Calculated properties

NiFe (R-3m) by PBE → magnetic moment per atom 1.64 Bohr magnetons per atom; vs experimental value: NiFe (alloy, Fm-3m): saturation moment per atom = 1.64 μB (magnetic induction)
BiSbSe3, sheet by PBEsol → VBM depth below vacuum 5.76 eV
MnP-type palladium monogermanide (Pnma) by r²SCAN → a-axis lattice constant 5.797 Å, lattice constant b 3.546 Å, unit-cell edge length c 6.284 Å, volumetric mass density 9.207 g cm⁻³, mean nearest-neighbour distance 2.496 Å, shortest interatomic distance 2.496 Å; vs experimental value: a = 5.8, b = 3.5 Å (powder, X-ray diffraction, on the paper's own axes)
TiGeSi (C2/c) by PW91 (remark: doubtful: it includes the strain energy of another functional's geometry) → heat of formation -0.43 eV atom⁻¹
PtMo3Te8 (Pmm2) by rVV10 → a-axis lattice constant 3.611 Å, lattice constant b 14.13 Å, unit-cell edge length c 6.324 Å, volumetric mass density 7.739 g cm⁻³, mean nearest-neighbour distance 2.768 Å, average distance from Te to its 3 nearest neighbors 2.783 Å
γ-TiCu (P4/nmm) by PBEsol → cell volume per atom 13.9 Å^3/atom; vs experimental value: volume = 14.22 Å³/atom (diffraction)
B31 nickel monosilicide(100) surface, 10.2 Å slab by PBEsol → vacuum work function 4.89 eV; vs experimental value: NiSi (Pnma): work function = 4.84 eV
Hf2N2O (C2/m) by r²SCAN → cell volume per atom 11.8 Å^3/atom
MnNbAs2 (P-3m1) by PBEsol → magnetic moment per atom 0.54 Bohr magnetons per atom
CdHgSeTe (Pmm2) by LDA → calculated gap between the highest occupied and lowest unoccupied levels 0.023 eV
nisbite (nickel diantimonide), (010) face, 12.8 Å slab by PBE → mean nearest-neighbour distance 2.528 Å, film thickness measured between the outermost atomic centers 11.40 Å, shortest interatomic distance 2.488 Å
SrSnP, thin film exposing the (100) face, thickness t ≈ 9 Å (ordered-cell indices), Ga substitution at the outermost Sn sites by r²SCAN → vacuum work function 3.14 eV
FeNiB(010) surface (Ima2), 7.5 Å slab by r²SCAN → magnetic moment per atom 0.92 Bohr magnetons per atom
Co3NiPd4 (R-3m) by EAM (force field) → cell volume per atom 13.2 Å^3/atom
GeSiCSn(11-20) surface (R3m), 3.8 Å slab by PBEsol → calculated smallest direct gap 0.920 eV
GaAl2(100) surface (C2/m), 14.1 Å slab by SevenNet-l3i5 (machine-learned potential) → γ_surf 0.42 J/m2
magnesium orthostannate(100) surface (Pbam), 13.0 Å slab by SevenNet-0 (machine-learned potential) → γ_surf 1.42 J/m2
Al3PAs2 (I-4m2), substitutional tin on the aluminum site (next to 4 As), substituted fraction x = 1/15 by MACE-MPA-0+D3(BJ) (machine-learned potential) → substitutional energy 0.71 eV
Al3P2As(100) surface (I-4m2), 7.9 Å slab by PBE → mean nearest-neighbour distance 2.372 Å, film thickness measured between the outermost atomic centers 6.429 Å, shortest interatomic distance 2.347 Å
TaZrCu(100) surface (I4mm), 8.6 Å slab by r2SCAN+SOC (remark: doubtful: it includes the strain energy of another functional's geometry) → γ_surf 2.21 J/m2
VPBr (P3m1) by PBE+D3(BJ) → electronic density of states near the Fermi level (within about 0.2 eV) 0.709 states/eV per atom, mean carrier speed at the Fermi energy 1.593 10⁵ m/s, spin polarization near the Fermi level 95.85 %, largest atomic spin magnetic moment 0.909 μ_B
BeFeNiSi(110) surface (F-43m), 3.8 Å slab by PBEsol (remark: doubtful) → γ_surf 2.55 J/m2
SnGeSi2O8 (Imm2) by PBEsol → average distance from Sn to its 6 nearest neighbors 2.008 Å
Nb2CS2, two-dimensional crystal by PBEsol → electronic density of states near the Fermi level (within about 0.4 eV) 0.271 states/eV per atom